First-principles data

According to PBE, the sodium lithium arsenide NaLi2As (#194) has a density of 2.36 g/cm³, an energy above competing phases of 87 meV/atom and a cohesive energy of 2.35 eV/atom.

At the r2SCAN level, Np2AgAu3Ge4 (P-4m2) shows a largest atomic moment of 3.92 μB, a magnetisation of 0.00 T, a size of the spin polarisation at Fermi level of 0.0 % and a lead of parallel spins over the best other order of -14 meV per magnetic atom.

According to r2SCAN, the strontium titanium tin oxide Sr2TiSnO6 (#14) has a volume of 12.6 Å³ per atom.

At the r2SCAN+rVV10 level, the rubidium manganese telluride RbMnTe2 (#119) shows a volume of 34.5 Å³ per atom.

At the HSE06 level, the potassium radium chloride KRaCl3 (#63) shows a theoretical least direct gap of 6.16 eV.

At the PBE level, intermetallic TiNb3 (#225) shows a density of 7.60 g/cm³, a cohesive energy of 6.52 eV/atom and a states at Fermi level of 2.01 per eV per atom.

According to r2SCAN+rVV10, the nickel manganese oxide NiMnO3 (#11) has a volume of 10.2 Å³ per atom.

At the r2SCAN level, ScMgB (P-3m1) shows a largest atomic moment of 0.07 μB, a magnetisation of 0.03 T, a size of the spin polarisation at Fermi level of 2 % and a lead of parallel spins over the best other order of 0.5 meV per magnetic atom.

According to r2SCAN, the copper gold sulfide CuAu3S2 (#12) has a density of 8.95 g/cm³, an energy above competing phases of 100 meV/atom and a cohesive energy of 3.40 eV/atom.

According to r2SCAN, intermetallic Li4Cu2Ga13 (#160) has a net magnetic moment of 0.00 μB per atom.

According to r2SCAN, intermetallic KPt2Al (#194) has a volume of 24.9 Å³ per atom.

According to r2SCAN+rVV10, Au2PbP2 (Cmcm) has a shear modulus of 31 GPa and a Young's modulus of 85 GPa.

According to PBE, NaLi(BF4)2 (#216) has a theoretical least direct gap of 7.74 eV.

According to r2SCAN, the titanium technetium silicide TiTcSi (#129) has a largest atomic moment of 0.49 μB, a magnetisation of 0.19 T, a size of the spin polarisation at Fermi level of 17 % and a lead of parallel spins over the best other order of 4 meV per magnetic atom.

According to PBE, Li7Al3SiAs (R3m) has a volume of 16.2 Å³ per atom.

According to r2SCANh, the barium vanadium oxide Ba3V4O12 (#35) has a theoretical band gap of 1.55 eV.

At the the Bethe-Salpeter equation (on r2SCAN's bands) level, Na2H2F3(HF2) (#8) shows a binding energy of the lowest singlet exciton by the Bethe-Salpeter equation of 2.381 eV, a height of the first bright exciton above the lowest singlet of 364 meV, a separation of the lowest singlet from the first that isn't dark of 364 meV, a total oscillator strength of the first bright exciton of 1.94 per nm³, a best-polarised oscillator strength of the first bright exciton of 5.8 per nm³ and a height of the lowest singlet exciton above the lowest triplet of 193.0 meV.

At the r2SCAN+U level, the scandium uranium oxide ScUO3 (#62) shows a volume of 13.1 Å³ per atom.

At the r2SCAN level, Mn2PdH2 (I4/mmm) shows a net magnetic moment of 0.00 μB per atom.

At the r2SCAN+rVV10 level, InRh2I7 (Fdd2) shows a density of 6.23 g/cm³, an energy above competing phases of 114 meV/atom and a cohesive energy of 2.77 eV/atom.

At the r2SCAN+D3 level, La2AuI2 (R-3m) shows a density of 6.57 g/cm³, an energy above competing phases of 40 meV/atom and a states at Fermi level of 0.45 per eV per atom.

At the PBE level, B2 nickel monoaluminide shows a volume of 12.1 Å³ per atom. In experiments on it, the volume is 11.96 Å³/atom (diffraction).

According to r2SCAN, ScFe6Ge6 (P6/mmm) has a volume of 13.8 Å³ per atom. When ScFe6Ge6 (P6/mmm) is measured, the volume is 13.66 Å³/atom (diffraction).

At the r2SCAN level, the potassium iron selenide KFe2Se3 (#63) shows a density of 4.12 g/cm³, an energy above competing phases of -25 meV/atom and a cohesive energy of 3.74 eV/atom.

According to r2SCAN+U, Fe5Nb2O12 (P1) has a formation energy of -2.13 eV per atom.

At the HSEsol level, AgZn2GaS4 (Pmn21) shows a formation energy of -0.80 eV per atom.

At the r2SCAN+rVV10 level, GdBiO4 (I41/a) shows a net magnetic moment of 0.00 μB per atom.

At the PBEsol level, Li2ReO4 (Cmce) shows a net magnetic moment of 0.00 μB per atom.

At the r2SCANh level, pyrochlore lutetium hafnate (#227) shows a net magnetic moment of 0.00 μB per atom.

According to r2SCAN, MnVSe2 (P-3m1) has a formation energy of -0.98 eV per atom.

At the diffusion Monte Carlo on cohesion (with LDA's fixed nodes, against r2SCAN+rVV10) level, BeB2 (F-43m) shows a correction by diffusion Monte Carlo to the cohesive energy of -0.42 eV per atom.

According to HSE06, lutetium arsenate (LuAsO4) (#13) has a theoretical least direct gap of 4.53 eV, a density of 7.89 g/cm³ and an energy above competing phases of 195 meV/atom.